Computed values

Crystal  Symmetry  Case  Functional  Remark  Result  experimental value
hexagonal tantalum nitride  P63/mmc  -  PBEsol  -  cell volume per atom 10.6 Å^3/atom  volume 9.89 Å³/atom (diffraction)
trigonal CoAg2Al3  P3m1  -  MACE-MPA-0 (machine-learned potential)  without LO-TO splitting  top zone-centre optical mode 293 cm⁻¹  -
monoclinic TiSi3O8  C2/m  -  PBE  -  heat of formation -2.65 eV/atom  -
trigonal TaSnPtS6  P3m1  P = 3 GPa  LDA  -  N(E) within ~0.2 eV of E_F 0.230 states/eV per atom  -
hexagonal ordered GaSe0.5S0.5  P-6m2  -  PBE+D3(BJ)  without LO-TO splitting  top zone-centre optical mode 341 cm⁻¹  GaSe0.5S0.5 (alloy, layered hexagonal, P63/mmc): highest zone-centre phonon 340 cm⁻¹ (Raman spectroscopy)
monoclinic ordered Ta0.5Nb0.5W  C2/m  C2/m ordering, 44% unlike pairs  SCAN  doubtful: it includes the strain energy of another functional's geometry  energy relative to the P2/m ordering -2.422 meV/atom  -
tetragonal MnAu2  I4/mmm  -  PBEsol  -  a-axis lattice constant 3.333 Å; unit-cell edge length c 8.630 Å; theoretical density 15.55 g/cc; mean nearest-neighbor separation 2.735 Å  a = 3.37 Å, density 15.33 g/cm³ (body-centred tetragonal, powder, Debye-Scherrer X-ray diffraction)
TaWSe4  -  sheet  PBE  -  N(E) within ~0.2 eV of E_F 0.534 states/eV per atom  -
Sc2GaAlO6  P-6m2  at 16 GPa  HSE06  -  calculated E_g^dir 5.934 eV  -
monoclinic Pb5SnS4Se2  C2/m  -  PET-OMAD-S (machine-learned potential)  without LO-TO splitting  top zone-centre optical mode 203 cm⁻¹  -
perovskite SrVO3  -  -  r2SCAN  doubtful  net magnetization 0.20 μB/atom  -
hexagonal ordered W0.5Mo0.5SSe  P-6m2  (0001) biaxial strain, ε = +3%  PBE+D3(BJ)  -  cell volume per atom 19.4 Å^3/atom  -
monoclinic ordered Ge1.5Si1.5N4  C2  (100) biaxial strain, ε = -2%  PBEsol  -  calculated E_g^dir 3.078 eV  -
tetragonal HfGeSi2O8  I-4m2  -  LAK  -  electron band mass 0.42 m0  -
willemite-II silicon nitride  I-43d  (110) biaxial strain, ε = -3%  HSE06@PBE  -  calculated E_g^dir 5.475 eV  unstrained Si3N4 (cubic spinel, Fd-3m): band gap 4.8 eV (powder, soft X-ray absorption and emission spectroscopy)
HfVSe2Te2  -  nanosheet, with the lattice vectors of HfTaSe2Te2  PBEsol  -  mean nearest-neighbor separation 2.607 Å; z_max − z_min of the atomic positions 3.375 Å; mean V-site bond distance (CN = 6) 2.632 Å  -
orthorhombic ordered Mo0.75W0.25Te2  Imm2  (010) biaxial strain, ε = -1%  r2SCAN+rVV10  doubtful  electron band mass 0.47 m0  -
trigonal TiTaW2  P-3m1  under uniaxial strain of +2% in the [11-20] direction  EAM (force field)  -  strain energy E_s 5.580 meV/atom; σ_uniaxial (tensile > 0) 5.378 GPa  -
trigonal ordered Mg0.5Cd0.5Te  P3m1  -  PET-OMat-S (machine-learned potential)  without LO-TO splitting  top zone-centre optical mode 237 cm⁻¹  -
rhombohedral Sb2Se2Te  R-3m  +3% (0001) biaxial strain, out-of-plane dimension fixed  PET-OMat-S+D3(BJ) (machine-learned potential)  -  strain energy E_s 15.85 meV/atom; half-trace of the in-plane stress tensor (compression negative) 2.786 GPa  -
monoclinic InTaAs2I2  Pm  P = 1 GPa  HSEsol  -  calculated E_g^dir 1.012 eV  -
orthorhombic PdNi2  Immm  -  PBEsol  -  a-axis lattice constant 2.605 Å; lattice parameter b 3.523 Å; unit-cell edge length c 7.776 Å; theoretical density 10.42 g/cc; mean nearest-neighbor separation 2.513 Å  -
tetragonal MnFeCo2  P4mm  under uniaxial strain of +1% in the [100] direction  r2SCAN  -  N(E) within ~0.2 eV of E_F 0.705 states/eV per atom; avg. Fermi velocity v_F 3.395 10⁵ m/s; spin polarization near E_F -36.70 %; largest local magnetic moment (spin contribution) 3.029 μB  -
tetragonal GeBi2S2Te2  I-4m2  P = 8 GPa  r2SCAN+rVV10  -  cell volume per atom 26.1 Å^3/atom  -